Simulation summary

Ga6Al2TeSe7 (P3m1)
functional: PET-OMat-S+D3(BJ) (machine-learned potential)
volume: 25.1 Å³/atom

wurtzite gallium nitride, biaxial ε∥ = -0.5%, (0001) plane
functional: Stillinger-Weber (force field)
volume: 11.4 Å³/atom
expt.: unstrained GaN (P63mc): volume = 11.52 Å³/atom (diffraction)

V2SSeTe2 (No. 8)
functional: rVV10
volume: 22.8 Å³/atom

wurtzite zinc sulfide (No. 186)
functional: PBEsol+D3
volume: 18.7 Å³/atom
expt.: volume = 19.81 Å³/atom (diffraction)

antimony tetroxide (SbO2) (No. 136)
functional: DFT (PBEsol)
volume: 13.6 Å³/atom
expt.: SbO2 (Pna21): volume = 12.83 Å³/atom (diffraction)

TiO2-II (Pbcn), -0.75% biaxial strain in the (100) plane
functional: GFN1-xTB (tight binding)
volume: 9.1 Å³/atom
expt.: unstrained TiO2 (P42/mnm): volume = 10.41 Å³/atom (diffraction)

Al6N3PAs2 (No. 8), -4.5% uniaxial strain parallel to [001]
functional: DFT (PBEsol)
volume: 15.0 Å³/atom

ZrSnS4 (No. 10), P = 4 GPa
functional: PBE+D3(BJ)
volume: 20.4 Å³/atom

YSc3InN5 (No. 160), biaxial ε∥ = +3.6%, (0001) plane
functional: DFT (PBEsol)
volume: 12.7 Å³/atom

IrCoAl2 (P4/mmm)
functional: CHGNet 0.3.0 (machine-learned potential)
volume: 12.7 Å³/atom

La2S2Te (No. 139), P = 2 GPa
functional: PET-OMat-S (machine-learned potential)
volume: 29.2 Å³/atom

anatase HfO2 (I41/amd)
functional: DFT (PBEsol)
volume: 13.8 Å³/atom
expt.: HfO2 (P21/c): volume = 11.53 Å³/atom (diffraction)

W4Ta (No. 166)
functional: rev-vdW-DF2
volume: 16.2 Å³/atom

Sr2HfZrO6 (No. 123)
functional: PET-MAD-S 1.6 (machine-learned potential)
volume: 14.1 Å³/atom

Si2GeN4 (No. 11), +1% uniaxial strain parallel to [010]
functional: DFT (PBEsol)
volume: 11.1 Å³/atom

Zr2TiO6 (No. 164)
functional: DFT (PBE)
volume: 10.6 Å³/atom